{"formula": "MgSnGe2O6", "sg": "R3, no. 146", "case": "sheet, 2-layer", "xc": "rVV10", "remark": "doubtful", "valence band maximum below the vacuum level [eV]": 5.50}
{"formula": "Ga2SiSe", "sg": "I-42d, no. 122", "xc": "optPBE-vdW", "remark": "doubtful: it includes the strain energy of another functional's geometry", "E_form [eV atom⁻¹]": -0.25}
{"formula": "SrPt4B", "sg": "P6/mmm, no. 191", "case": "neutral missing platinum atom (VPt) (13-fold site), supercell size: 36 atoms", "xc": "r2SCAN", "density of states N(E) averaged over approximately EF ± 0.4 eV [states/eV per atom]": 0.440}
{"formula": "Zr7C2N5", "sg": "C2/m, no. 12", "case": "neutral missing nitrogen atom (VN) (site 1 of 3), 42-atom supercell, referenced to the pure elements", "xc": "HSE06", "remark": "doubtful: it includes the strain energy of another functional's geometry", "defect formation enthalpy ΔHf [eV]": 3.07}
{"formula": "Mn2FeCo2Ni7", "sg": "P4mm, no. 99", "case": "lithium-for-manganese substitution (LiMn) (next to 12 Ni), site fraction 1/8", "xc": "r2SCAN", "a [Å]": 3.501, "lattice parameter c [Å]": 10.84, "mean distance between the dopant and its 12 nearest neighbours [Å]": 2.485, "ΔV_atom/V_atom [%]": -0.480}
{"formula": "AuZn5", "sg": "P21/m", "case": "(010) surface, 8.0 Å film", "xc": "PBEsol", "specific surface energy [J m-2]": 1.07}
{"formula": "NaLi2AgI4", "sg": "I-42m", "case": "(100) surface, 9.9 Å film", "xc": "PBEsol", "valence band maximum below the vacuum level [eV]": 5.97}
{"formula": "Sc4BiSe3", "sg": "Pmmm, no. 47", "case": "neutral interstitial selenium (Se_i), 32-atom supercell, referenced to the pure elements", "xc": "HSE06", "remark": "doubtful: it includes the strain energy of another functional's geometry", "defect formation enthalpy ΔHf [eV]": 1.02}
{"formula": "In3Sb2", "sg": "P-3m1", "case": "(10-10) surface, 12.7 Å film", "xc": "HSE06", "remark": "doubtful", "density of states N(E) averaged over approximately EF ± 0.2 eV [states/eV per atom]": 0.247}
{"formula": "ordered In0.75Ga0.25As", "sg": "P3m1, no. 156", "xc": "SG4", "theoretical E_gap (HOMO-LUMO) [eV]": 0.000}
{"formula": "SrIr6SiAs3", "sg": "P-6m2, no. 187", "case": "neutral missing arsenic atom (VAs), supercell size: 33 atoms", "xc": "r2SCAN+SOC", "density of states N(E) averaged over approximately EF ± 0.4 eV [states/eV per atom]": 0.408}
{"formula": "Co2GaGe(110) slab", "sg": "Fm-3m, no. 225", "case": "d_slab = 6.1 Å", "xc": "HSE12s", "remark": "doubtful: the cells may be in different spin or electronic states, so their differences needn't come from the stated change", "vacuum work function [eV]": 4.16}
{"formula": "Co2NiAl3(11-20) slab", "sg": "P3m1, no. 156", "case": "d_slab = 4.0 Å", "xc": "PBEsol", "specific surface energy [J m-2]": 1.93}
{"formula": "Zr2Nb2Ru", "sg": "R3m, no. 160", "xc": "LDA (VWN)", "density of states N(E) averaged over approximately EF ± 0.4 eV [states/eV per atom]": 1.006}
{"formula": "SbS2", "sg": "C2/m", "case": "sheet, 4 layers", "xc": "r2SCAN+D3(BJ)", "theoretical lowest direct band-gap energy E_dir [eV]": 1.211}
{"formula": "YNi3Ga2", "sg": "P6/mmm, no. 191", "case": "scandium-for-yttrium substitution (ScY) (6-fold site), site fraction 1/6", "xc": "r2SCAN", "substitution energy [eV]": 0.11}
{"formula": "HfTi4C2N3", "sg": "I4mm, no. 107", "xc": "r2SCAN", "a [Å]": 3.070, "lattice parameter c [Å]": 21.78}
{"formula": "Ca2Pd2Au3(001) slab", "sg": "C2/m, no. 12", "case": "d_slab = 12.8 Å", "xc": "vdW-DF3-opt1", "density of states N(E) averaged over approximately EF ± 0.2 eV [states/eV per atom]": 0.374}
{"formula": "Au4Cu3(100) slab", "sg": "I4/mmm, no. 139", "case": "d_slab = 5.8 Å", "xc": "r2SCAN+SOC", "vacuum work function [eV]": 4.78}
{"formula": "Mg2Nb2O7(010) slab", "sg": "C2/m, no. 12", "case": "d_slab = 4.4 Å", "xc": "vdW-DF-C09", "remark": "doubtful: it includes the strain energy of another functional's geometry", "specific surface energy [J m-2]": 0.98}
{"formula": "Ta2NbO6(100) slab", "sg": "P4_2/mnm, no. 136", "case": "d_slab = 9.9 Å", "xc": "PBEsol", "specific surface energy [J m-2]": 1.28}
{"formula": "Ti3Pt", "sg": "Pm-3n, no. 223", "xc": "HSEsol", "density of states N(E) averaged over approximately EF ± 0.4 eV [states/eV per atom]": 0.827}
{"formula": "KNaZnSe2", "sg": "C2/c, no. 15", "xc": "r2SCAN+D3(BJ)", "V/N [Å³ per atom]": 27.0}
{"formula": "AlNbO4", "sg": "I41md", "case": "(100) surface, 9.7 Å film", "xc": "r2SCAN", "specific surface energy [J m-2]": 1.08}
{"formula": "CsCaSbBr6(11-20) slab", "sg": "P312, no. 149", "case": "d_slab = 7.3 Å", "xc": "PBEsol", "specific surface energy [J m-2]": 0.15}
{"formula": "Cu3PSe4", "sg": "Pmn21", "case": "B substituting for Cu (site 2 of 2), 16.7% B", "xc": "r2SCAN", "theoretical largest eigenvalue gap in the neighborhood of the Fermi level [eV]": 0.993, "theoretical E_gap (HOMO-LUMO) [eV]": 0.000, "measured": "undoped Cu3PSe4 (Pmn21): band gap = 1.4 eV (powder, 295 K, diffuse reflectance)"}
{"formula": "Ti5Mo3Al4N4", "sg": "P3m1", "case": "Ga substituting for Al (site 3 of 4), 25% Ga", "xc": "MS2", "density of states N(E) averaged over approximately EF ± 0.4 eV [states/eV per atom]": 0.533}
{"formula": "Sc4AgZn(110) slab", "sg": "P4/mmm, no. 123", "case": "d_slab = 9.2 Å", "xc": "PBEsol", "specific surface energy [J m-2]": 1.20}
{"formula": "Cd3Zn4S4Se3", "sg": "R3m, no. 160", "case": "neutral zinc on the cadmium site (ZnCd) (site 2 of 3), supercell size: 42 atoms", "xc": "HSE06", "mean outward displacement of first-shell atoms from the defect site [Å]": -0.151, "largest atomic shift in the host crystal [Å]": 0.204}
{"formula": "RbLaSe2(11-20) slab", "sg": "R-3m, no. 166", "case": "d_slab = 4.4 Å", "xc": "r2SCAN", "specific surface energy [J m-2]": 0.48}
{"formula": "Bi2Sb3GaTe9", "sg": "Cm, no. 8", "xc": "LDA", "remark": "doubtful: it includes the strain energy of another functional's geometry", "E_form [eV atom⁻¹]": -0.13}
{"formula": "YAlGe", "sg": "I4/mmm, no. 139", "case": "hafnium-for-yttrium substitution (HfY), site fraction 1/10", "xc": "PET-OMAD-S (machine-learned potential)", "substitution energy [eV]": 0.91}